DFT results

When Nb2GeSn (P-6m2) is calculated with PET-MAD-S 1.6 (machine-learned potential) (remark: without LO-TO splitting), the highest zone-center phonon is 238 cm-1.

We ran DFT (PBEsol) on Pb2SnTiO6 (R3m) and found that its formation energy is -1.95 eV/atom.

When LaSc2S4Br (P4/mmm) is calculated with DFT (r2SCAN), the hole mass (harmonic mean over directions) is 0.624 m_e, the shear modulus (Hill average) is 16.81 GPa, the Young's modulus (Hill average) is 45.91 GPa, the elastic constant C11 is 92.88 GPa and the elastic constant C12 is 60.29 GPa.

Experiment gives K2PtI6 (P4/mnc) a volume of 37.90 Å³/atom (diffraction). We ran DFT (r2SCAN) on cubic K2PtI6 and found that its volume is 39.8 Å³/atom.

We ran DFT (PBE) on Zn6B2C3O3 (Pmm2) and found that its formation energy is -0.06 eV/atom.

We ran DFT (PBEsol) on a sheet of TiGePTe2 (-2% biaxial strain in its plane) (remark: doubtful) and found that its work function is 4.79 eV.

We ran DFT (PBEsol) on GeSnMgO3 (Pmm2) (pressurized to 12 GPa) and found that its volume is 11.9 Å³/atom.

We ran DFT (PBE) on Sc4GeO8 (C2/m) and found that its mean distance from the Sc site to its first shell of neighbours is 2.107 Å.

When TeMoO6 (P4/mbm) (pressurized to 20 GPa) is calculated with HSE06@PBE, the calculated smallest direct gap is 2.364 eV.

We ran GW (G0W0@PBE) on ScInGa2O6 (R3) (ε_biax = +1.5% in the (0001) plane) and found that its calculated smallest direct gap is 4.243 eV.

We ran BLYP on cubic perovskite PbSnO3 (remark: without LO-TO splitting) and found that its highest zone-center phonon is 588 cm-1.

We ran PBE+D3(BJ) on NiSbTe4 (P2/m) (-1.6% strain applied along the [100] axis) and found that its longest distance from Ni to its first shell of neighbours is 2.634 Å.

We ran PET-MAD-S 1.6 (machine-learned potential) on CdHgAsF (R3m) and found that its formation energy is -0.63 eV/atom.

We ran MACE-MPA-0 (machine-learned potential) on NbZrO4 (P-4m2) (ε_biax = -1.5% in the (110) plane) and found that its energy relative to the unstrained cell is 6.137 meV/atom and its mean in-plane stress, positive in tension is -5.960 GPa.

When Cd3In2O6 (R3m) is calculated with DFT (PBEsol), the density is 6.736 g/cm³, the mean distance to the nearest neighbour is 2.157 Å, the lattice constant a is 3.546 Å, the lattice constant c is 45.02 Å and the mean distance from the In site to its first shell of neighbours is 2.183 Å.

In experiments on unstrained Si (phase not stated), the electron mass is 0.19 m_e (light electrons (smaller of two masses)). When hexagonal diamond Si (P63/mmc) (+2.4% uniaxial strain along [0001]) is calculated with rSCAN (remark: doubtful), the electron effective mass is 0.27 m_e.

When thortveitite-type Mn2P2O7 (C2/m) (-0.5% biaxial strain in the (100) plane) is calculated with AM05, the largest spin moment on one atom is 4.587 μB, the energy relative to the unstrained cell is 0.355 meV/atom and the mean in-plane stress, positive in tension is -0.999 GPa.

When FePd2PtNi4 (P4mm) is calculated with DFT (PBE), the density of states within about 0.2 eV of the Fermi level is 1.244 states/eV per atom, the spin polarisation near the Fermi level is -59.51 % and the largest spin moment on one atom is 3.026 μB.

When Mg2Sc2AlGaO8 (Pm) (+1.6% strain applied along the [100] axis) is calculated with DFT-LDA, the lattice constant a is 5.704 Å, the lattice constant b is 3.222 Å, the lattice constant c is 8.416 Å, the density is 4.006 g/cm³, the mean distance to the nearest neighbour is 1.927 Å and the shortest distance from Ga to its first shell of neighbours is 1.889 Å.

When ordered InP0.5As0.5 (R3m) is calculated with DFT-LDA (remark: doubtful: it includes the strain energy of another functional's geometry), the formation energy is -0.18 eV/atom.

When Cr3Ge (Pm-3m) is calculated with DFT (PBEsol), the density of states within about 0.2 eV of the Fermi level is 1.421 states/eV per atom and the mean Fermi velocity is 2.323 10⁵ m/s.

We ran DFT (PBEsol) on Mg2SnGeN4 (Pc) (ε_biax = +2% in the (001) plane) and found that its lattice constant a is 5.436 Å, its lattice constant b is 5.827 Å, its lattice constant c is 8.569 Å, its density is 4.677 g/cm³, its mean distance to the nearest neighbour is 1.955 Å and its shortest distance from N to its first shell of neighbours is 1.880 Å.

When CdHgZn3S5 (R3m) (ε_biax = -1.6% in the (0001) plane) is calculated with WC, the electron effective mass is 0.12 m_e.

When BaCaYTaO6 (F-43m) is calculated with WC (remark: doubtful), the hole mass (harmonic mean over directions) is 1.402 m_e.